DFT results

Task: estimate the r²SCAN result for NiMnP in Pnma, orthorhombic.
Answer: average Mn Bader charge 0.91 e, average Ni Bader charge -0.01 e and average P Bader charge -0.90 e

Task: estimate the r²SCAN result for La2MnRh3Sb4 in P-4m2.
Answer: Mn NQCC (absolute value) 1.64 MHz and position of the highest-frequency peak in the manganese NQR spectrum 0.493 MHz

Q: What does r²SCAN give for pyrite-type RhSe₂ in Pa3̄, cubic?
A: The ⟨V_Bader⟩(Rh) is 15.9 Å³ and the ⟨V_Bader⟩(Se) is 19.7 Å³.

Task: estimate the r²SCAN result for V₂InNa₃O₈ in C2/m, monoclinic.
Answer: effective mass of electrons 3.70 m_0

Task: estimate the r2SCAN+rVV10 result for Bi₃LaTe₆ in P2₁/m, monoclinic.
Answer: stiffness matrix element C46 3.7 GPa

Task: estimate the r²SCAN result for Ir₂Zr in I4₁/amd, tetragonal.
Answer: CIELAB lightness 79, redness (a*) 2, b* -1 and CIELAB chroma C* 2

Task: estimate the r²SCAN result for AuPt₄Mn₃ in Pmmm, orthorhombic.
Answer: ⟨V_Bader⟩(Mn) 10.3 Å³, ⟨V_Bader⟩(Pt) 18.4 Å³ and ⟨V_Bader⟩(Au) 16.8 Å³

Task: estimate the r2SCAN+U result for rhodonite (MnSiO₃).
Answer: effective mass of electrons 0.45 m_0

Q: What does HSE06 give for Ba₆TeS₅ in C2/m, monoclinic?
A: The theoretical band gap is 2.78 eV.

Q: What does r²SCAN give for Mo₅Sb₄ in I4/m, tetragonal?
A: The Mo-4d N(EF) per eV per Mo atom is 0.87, the Sb-5s N(EF) per eV per Sb atom is 0.019 and the Sb-5p N(EF) per eV per Sb atom is 0.11.

Q: What does r²SCAN give for Pt₃MgB in R3̄m, rhombohedral?
A: The theoretical band gap is 0.00 eV.

Task: estimate the r2SCAN+rVV10 result for C₁₀H₆Cl₂O₂ in P2₁2₁2₁, orthorhombic.
Answer: ⟨V_Bader⟩(C) 9.7 Å³, ⟨V_Bader⟩(H) 4.9 Å³, ⟨V_Bader⟩(O) 15.3 Å³ and ⟨V_Bader⟩(Cl) 27.6 Å³

Q: What does r2SCAN shifted to the HSE06 gap give for Ga2Al4O8(O2) in Pnnm?
A: The direct optical absorption onset E_onset at 1 μm⁻¹ is 5.91 eV, the theoretical absorption onset relative to the band gap is 0.24 eV, the direct optical absorption onset E_onset at 10 μm⁻¹ is 6.28 eV, the direct optical absorption coefficient α at λ = 589 nm is 0.00 per μm and the limiting efficiency of a 0.5-micrometre-thick solar cell based on the direct absorption spectrum is 0.0 %.

As measured, C6H8BaO10S2 (P-1) has a volume of 10.71 Å³/atom (193 K, diffraction).
Q: What does r2SCAN+rVV10 give for C6H8BaO10S2 in P-1?
A: The mean atomic volume is 10.6 Å^3/atom.

Q: What does r²SCAN give for NbO₅P in Cc, monoclinic?
A: The hole mass mh at 5 degrees from [101̄] is 2.2 m_0, the hole mass mh at 5 degrees from [101] is 3.5 m_0 and the hole effective mass along the b axis is 5.7 m_0.

Q: What does r²SCAN give for Au₄HfMg in C2/m, monoclinic?
A: The average interband dielectric loss factor ε″ over the 800–2500 nm band is 21.

Q: What does r2SCAN shifted to the HSE06 gap give for Ta₇LaO₁₉ in P6̄c2, hexagonal?
A: The n(0) is 2.16, the high-frequency dielectric constant ε∞ is 4.67, the real refractive index (589 nm) is 2.22, the Δn(λ → ∞) is 0.066, the birefringence at 589 nm is 0.076 and the Vd is 29.

Task: estimate the r²SCAN result for Cu₂Nb in P6/mmm, hexagonal.
Answer: Fermi-level density of states 0.25 per eV per atom

Q: What does r²SCAN give for Mg5InAl in C2/c?
A: The absorption cross section per unit volume of a small sphere in water from 400 to 700 nm is 5.8 μm²/μm³ and the absorption cross section per unit volume of a small sphere in water from 700 to 1350 nm is 1.8 μm²/μm³.

Task: estimate the r²SCAN result for MoZrSb₄ in Cm, monoclinic.
Answer: Mo NQCC (absolute value) 4.32 MHz and position of the highest-frequency peak in the molybdenum NQR spectrum 1.22 MHz

Task: estimate the r2SCAN+rVV10 result for CeCmPo₆ in Amm2, orthorhombic.
Answer: mean atomic volume 34.3 Å^3/atom

Q: What does r²SCAN give for Mg3Pd2Au2 in C2/m?
A: The CIELAB lightness is 83, the redness (a*) is 4, the b* is 8 and the CIELAB chroma C* is 9.

Task: estimate the r2SCAN+rVV10 result for C12H6Cl2N4O5 in P-1.
Answer: effective mass of electrons 6.70 m_0

Task: estimate the r²SCAN result for NiFe₈Nb₃ in R3m, rhombohedral.
Answer: saturation magnetization 1.22 T and Fermi-level spin polarization -4 %

Q: What does r²SCAN give for Sr₂Ge₂Si in C2/m, monoclinic?
A: The electric field gradient (EFG) Vzz at silicon nuclei is -3.69 ×10²¹ V/m² and the (Vxx − Vyy)/Vzz at the Si site is 0.85.

Task: estimate the r²SCAN result for WUB₄ in Pbam, orthorhombic (remark: metallic, and in good metals electrons carry most of the heat).
Answer: Pugh's ratio B/G 1.17, longitudinal elastic wave velocity (vl) 6.51 km/s, transverse acoustic velocity 4.11 km/s, mean acoustic wave velocity 4.53 km/s, θD 614 K and minimum lattice contribution to the thermal conductivity 1.7 W m⁻¹ K⁻¹

Q: What does r²SCAN give for LaNiZn in Pnma?
A: The reflectivity (450 nm) is 57 %, the reflectivity (550 nm) is 58 %, the reflectivity (633 nm) is 57 % and the reflectivity (650 nm) is 57 %.

Q: What does r²SCAN give for Sc3Mg3Ag2 in Pmmm?
A: The absorption cross section per unit volume of a small sphere in water from 400 to 700 nm is 26 μm²/μm³ and the absorption cross section per unit volume of a small sphere in water from 700 to 1350 nm is 7.0 μm²/μm³.

Task: estimate the r²SCAN result for PtMg in Pm3̄m, cubic.
Answer: distance between the nearest magnesium and platinum atoms 2.72 angstrom

Task: estimate the r2SCAN + SOC result for Ti₂ZnCaO₆ in C2/c, monoclinic.
Answer: spin splitting ΔEVB 0.00 meV, k-linear spin-splitting coefficient of the valence band 0.00 eV Å, SOC-induced conduction-band spin splitting 0.00 meV and conduction-band spin-splitting coefficient α 0.00 eV Å

Task: estimate the r2SCAN+rVV10 result for K4Y3PuSe8 in R-3m.
Answer: ΔE to next VB (same spin) 0.02 eV and absolute energy difference between the majority- and minority-spin VBMs 0.95 eV

Task: estimate the r²SCAN result for YMnAlS4 in Imma.
Answer: effective electron mass in the a direction 0.41 m_0, effective electron mass in the b direction 0.46 m_0 and electron effective mass along c 0.51 m_0